First-principles data

Formula; Space group; System; Theory; Result; experimental value
As3GaIn4Sb2; R3m, rhombohedral; -; PET-OMat-S (machine-learned potential); formation energy -0.18 eV per atom; -
B2MgS4; I4/m, tetragonal; -; PET-OMat-S+D3(BJ) (machine-learned potential); "elastic constant C44 15.95 GPa; Poisson's ratio (Hill average) 0.263; longitudinal speed of sound in a polycrystal 5.727 km/s; transverse speed of sound in a polycrystal 3.249 km/s; elastic Debye temperature 422.7 K"; -
Mg3O5Zn2; R-3m, rhombohedral; P = 2 GPa; GW (G₀W₀@r2SCAN); calculated smallest direct gap 5.405 eV; -
Ba2InO3Br; P4/nmm; -; SOGGA11-X; calculated band gap 5.27 eV; -
BiSc3Se4Te2; Cm, monoclinic; -; DFT (r2SCAN); electron effective mass 0.68 electron masses; -
Br6Li2RbSb; R-3, rhombohedral; -; DFT-PBEsol; "lowest optical phonon at the zone centre (negative if imaginary) 39.64 cm⁻¹; mean electronic relative permittivity 3.471; long-wavelength refractive index (mean over directions) 1.863; birefringence (extraordinary less ordinary index) -0.272"; -
Bi2Ir; Fm-3m; -; optB88-vdW; lowest optical phonon at the zone centre (negative if imaginary) 104.9 cm⁻¹; -
BaSrCu2; P4/mmm; -; DFT (r2SCAN); phonon-limited resistivity at 300 K 37.9 μΩ cm; -
BaRhSi3; Fmm2; -; MACE-MPA-0 (machine-learned potential); highest zone-centre vibration of the computed cell 325.0 cm⁻¹; -
Ga2GeTe4; C2/m, monoclinic; -; TM; density of states within about 0.2 eV of the Fermi level 0.273 states/eV per atom; -
CaSnO3; Cmcm; -2% uniaxial strain along [100]; r2SCAN+D3(BJ)-ATM; volume 11.9 Å³ per atom; unstrained CaSnO3 (Pm-3m): volume 10.97 Å³/atom (diffraction)
HfV2Al3In; Fmm2; -; DFT-PBEsol; volume 16.2 Å³ per atom; -
CaF10HgIn2; P-1, triclinic; -; SevenNet-0 (machine-learned potential); "shear modulus (Hill average) 11.74 GPa; Young's modulus (Hill average) 29.85 GPa; Poisson's ratio (Hill average) 0.271; longitudinal speed of sound in a polycrystal 2.841 km/s; transverse speed of sound in a polycrystal 1.592 km/s; elastic Debye temperature 205.6 K"; -
Cu2Mg3Rh; P4/mmm, tetragonal; -; DFT-PBEsol; "density of states within about 0.2 eV of the Fermi level 0.328 states/eV per atom; shear modulus (Hill average) 41.69 GPa; Young's modulus (Hill average) 108.2 GPa; elastic constant C11 118.2 GPa; elastic constant C12 81.65 GPa; elastic constant C13 74.71 GPa"; -
Co2NiP6Si3; C2, monoclinic; +1.2% equibiaxial strain in (010); PBEsol+DMFT; "largest lasting moment of a d shell in the paramagnet 0.349 μB; largest instantaneous moment of a d shell 1.434 μB; mass enhancement of the quasiparticles 1.433"; -
Cd2F6Sr; P-31m, trigonal; -; WC; volume 16.6 Å³ per atom; -
AsCuZn; P6_3mc, hexagonal; -; HSE12s; bulk modulus 73 GPa; -
Cu2Eu2In; Immm, orthorhombic; -; DFT-PBEsol; bulk modulus 56 GPa; -
MoTa2V2W; P4mm, tetragonal; -; DFT-PBEsol; lowest optical phonon at the zone centre (negative if imaginary) 42.54 cm⁻¹; -
CuAgGaBO4; I-4; -; hybrid DFT (HSE06); volume 10.5 Å³ per atom; -
HfWS2Se2; C2/m; -; vdW-DF-cx; density of states within about 0.2 eV of the Fermi level 0.559 states/eV per atom; -
CoSc2; I4/mcm; -; SevenNet-0 (machine-learned potential); volume 18.7 Å³ per atom; volume 19.04 Å³/atom (diffraction)
C3CdMg2N6; C2/m, monoclinic; -; DFT-PBEsol; "longitudinal speed of sound in a polycrystal 6.399 km/s; transverse speed of sound in a polycrystal 2.869 km/s; elastic Debye temperature 426.2 K"; -
CaPt3SrZn; R3m, rhombohedral; P = 15 GPa; hybrid DFT (HSE06); lowest optical phonon at the zone centre (negative if imaginary) 87.88 cm⁻¹; -